Computed values

formula; space group; case; method; remark; result; expt.
Al6CuPt3; P3m1, #156; neutral Cu on the Al site (Cu(Al)) (site 5 of 6), 40-atom cell, from the pure elements; PET-OMat-S (machine-learned potential); -; E_form 1.19 eV; -
davemaoite (monocalcium silicate); Pm-3m, #221; Pd replacing Si (Pd(Si)), 25% Pd; TASK; -; "theoretical maximum bandgap in the neighbourhood of the Fermi energy 4.481 eV; theoretical ε(lowest unoccupied) − ε(highest occupied) 1.775 eV"; -
W2Ta3C5 (010); Immm, #71; 8.8 Å film; BEEF-vdW; -; DOS near E_F (about ±0.2 eV) 0.403 states/eV per atom; -
CoTa2Si2; C2/m, #12; Pt replacing Co (Pt(Co)), 1 in 6; PBEsol; -; DOS near E_F (about ±0.4 eV) 0.483 states/eV per atom; -
hexagonal GaInO3; -; Cr replacing In (Cr(In)), 1 in 6; r2SCAN0; -; "theoretical ε(lowest unoccupied) − ε(highest occupied) 4.340 eV; net μ_spin per cell 3 Bohr magnetons; largest local magnetic moment (spin contribution) 2.680 Bohr magnetons"; -
Al2Ni2Ru3Ti3 (010); Amm2, #38; 8.3 Å film; HSEsol; -; theoretical VBM–CBM gap 0.00 eV; -
molybdenum(IV) telluride; P-6m2, #187; atomically thin sheet, 1 layer; LDA; -; electron affinity χ 4.11 eV; MoTe2 (P63/mmc): electron affinity = 4.14 eV (film, 5.6 nm, UPS valence edge combined with the Tauc gap)
Al3Pt5; Pbam, #55; Ni replacing Al (Ni(Al)) (next to 2 Al and 10 Pt), 1 in 12; r2SCAN; -; substitution energy E_sub 2.00 eV; -
lithium monophosphide; P21/c, #14; Te replacing P (Te(P)) (4-fold site), 1 in 32; PBEsol; -; substitution energy E_sub 1.24 eV; -
Mg2LaPd2; I4/mmm; -; PBEsol; -; bulk modulus B 76 GPa; -
GaInSTe; -; neutral Te on the S site (Te(S)) in a sheet, 36-atom cell, from the pure elements; PBEsol; -; E_form 0.50 eV; -
Pd4Ti; I4/m, #87; -; LDA; doubtful: it includes the strain energy of another functional's geometry; formation energy -0.49 eV atom⁻¹; -
SnCaSr2Te4; P2/m, #10; Al replacing Sn (Al(Sn)), 1 in 4; HSE06; -; substitution energy E_sub 0.81 eV; -
hexagonal pentatitanium trisilicide; -; Hf replacing Ti (Hf(Ti)) (8-fold site), 1 in 30; vdW-DF2; doubtful: it includes the strain energy of another functional's geometry; substitution energy E_sub 0.67 eV; -
HgZnS2; -; (100) film, about 10 Å thick (on the ordered crystal's own axes), with Te for the outermost S; PBEsol; -; E_vac − E_VBM 5.36 eV; -
Zr6C2NSe3; C2/m; I substituting for Se (site 1 of 2), 1 in 9; HSE06; -; substitution energy E_sub 2.66 eV; -
Cu2Ag3 (101); P4/nmm, #129; 11.2 Å film; r2SCAN; -; "average nearest-neighbor distance 2.639 Å; film thickness (nucleus to nucleus) 10.90 Å; shortest interatomic distance 2.397 Å"; -
CoRh7; Fm-3m, #225; Ni replacing Co (Ni(Co)), 1 in 4; PBEsol; not the ground state; "DOS near E_F (about ±0.4 eV) 1.381 states/eV per atom; spin polarization near the Fermi level 2.50 %; net μ_spin per cell 10.47 Bohr magnetons; largest local magnetic moment (spin contribution) 1.857 Bohr magnetons"; -
NiPt3La4; Pmm2, #25; neutral Ni self-interstitial (Ni(i)), 32-atom cell, from the pure elements; PET-OMat-S (machine-learned potential); -; E_form 0.27 eV; -
Bi2SnBa2 (100); P4/mbm, #127; 8.4 Å film; HSE06; -; theoretical VBM–CBM gap 0.00 eV; -
Ga2AlPAs2; Imm2; (010) surface, 7.9 Å film; r2SCAN; -; surface energy γ 0.82 J/m²; -
HgMnRb2Cl6; Fm-3m, #225; -; HISS; not the ground state; net spin moment 0.50 μB per atom; -
KVSe2; P63/mmc; -; r2SCAN; -; cell volume per atom 21.5 A^3/atom; -
Ir8Cu; I4/mmm; -; PET-OMAD-S (machine-learned potential); -; bulk modulus B 350 GPa; -
Ga6Zn2Ba; P4/mmm, #123; Ge replacing Ga (Ge(Ga)) (10-fold site), 1 in 24; r2SCAN+SOC; -; DOS near E_F (about ±0.4 eV) 0.320 states/eV per atom; -
Ti6CSb2; Fm-3m; (111) surface, 14.3 Å film; HSE06; -; E_vac − E_F 4.09 eV; -
magnesium indium selenide; I-4, #82; Te replacing Se (Te(Se)), 1 in 20; HISS; -; "theoretical maximum bandgap in the neighbourhood of the Fermi energy 2.600 eV; theoretical ε(lowest unoccupied) − ε(highest occupied) 2.600 eV"; -
Nb2TaHfS8; C2/m, #12; -; r2SCAN+D3(BJ); -; average layer spacing d_avg 5.884 Å; -
NiIrY2; Amm2, #38; -; HSE12; -; "DOS near E_F (about ±0.2 eV) 0.449 states/eV per atom; ⟨v_F⟩ 5.055 10⁵ m/s"; -
AlCoNb; Pnma, #62; -; MS0; doubtful: it includes the strain energy of another functional's geometry; formation energy -0.36 eV atom⁻¹; -
TiZrN (001); C2/m, #12; 19.7 Å film; HSE06; -; E_vac − E_F 3.77 eV; -
Na2CsH3; Immm, #71; -; PBEsol; -; lowest optical phonon frequency at Γ (imaginary shown as negative) 78.43 cm-1; -